Computed values

* β-lithium nitride: DFT (PBEsol) stiffness matrix element C13 16.87 GPa, stiffness matrix element C33 183.3 GPa, stiffness matrix element C44 43.80 GPa, ν (Hill average) 0.217, polycrystalline P-wave velocity 8.849 km s⁻¹, transverse wave speed cT in a polycrystalline solid 5.317 km s⁻¹
* AlSb [F-43m], +3% biaxial strain in the (001) plane: PET-OMat-S (machine-learned potential) volume 31 Å^3/atom; vs observed: unstrained AlSb (F-43m): volume = 28.86 Å³/atom (diffraction)